First-principles data

[PBEsol] Cu2ZrWO6 (R-3), (11-20) slab, t_film = 5.2 Å: mean distance to the nearest neighbour = 1.859 Å, distance between the film's outermost nuclei = 5.375 Å, shortest distance between two atoms = 1.796 Å
[HSE06] Mo2SSeTe2 (P3m1), neutral missing Te atom (site 4 of 4), 36-site supercell: computed widest gap near the Fermi level = 0.346 eV, computed gap between filled and empty levels = 0.346 eV
[PBEsol] Pb5S3Se2 (R-3m): lattice constant a = 4.230 Å, lattice constant c = 51.79 Å
[revPBE] NiAs-type ZrTe (P63/mmc), Pb substituting for Zr, 1 in 18 (remark: doubtful: it includes the strain energy of another functional's geometry): substitution energy = 2.43 eV
[LDA] 2H-VTe2 (P63/mmc): density of states at the Fermi level = 0.497 states/eV per atom, spin polarisation near the Fermi level = -37.38 %, largest spin moment on one atom = 0.755 μB
[PBEsol] TiO2(B) (C2/m), (100) surface, 5.8 Å film: ionization potential = 7.97 eV [measured: TiO2 (phase not stated): ionisation energy 7.3 eV]
[PBE0@PBE] wurtzite ZnO (P63mc), (10-10) surface, 11.4 Å film: computed smallest direct gap = 3.236 eV [measured: bulk ZnO (P63mc): band gap 3.24 eV (powder, diffuse reflectance)]
[PW91] In2TeS (Pmn21), (100) slab, t_film = 6.3 Å: electron affinity = 4.72 eV
[PBEsol] manganite (HMnO2), neutral missing O atom (3-fold site), 32-site supercell: net spin moment of the cell = 0.000 μB, largest spin moment on one atom = 3.453 μB
[MACE-MPA-0+D3(BJ) (machine-learned potential)] In3Sb3SeTe5S3 (Cm): volume = 27.8 Å³/atom
[PBEsol] InGaAl2N4 (Cm), (010) slab, t_film = 4.8 Å: ionization potential = 5.37 eV
[LDA] HfSe2 (P63/mmc), freestanding sheet, layer count 4: work function = 5.98 eV [measured: HfSe2 (phase not stated): work function 5.5 eV (6-monolayer MBE film on AlN)]
[r2SCAN] Sn3ZnO4 (Pmm2), freestanding sheet, layer count 2: computed smallest direct gap = 1.768 eV
[PBE] SnGeSiN4 (Pm), Ga dopant on a Sn site (site 1 of 2), 1/4 substitution (remark: doubtful): net spin moment of the cell = 0.164 μB, largest spin moment on one atom = 0.022 μB
[PBE] δ′-NbN (P63/mmc), P dopant on a N site, 12.5% P doping: lattice constant a = 3.048 Å, lattice constant c = 5.669 Å, mean distance from the doped site to its 6 nearest neighbours = 2.356 Å, change in volume per atom = 6.435 %
[LDA] B1 KI, neutral I interstitial, K-rich environment, 32 atoms per supercell (remark: doubtful: it includes the strain energy of another functional's geometry): formation energy = 4.64 eV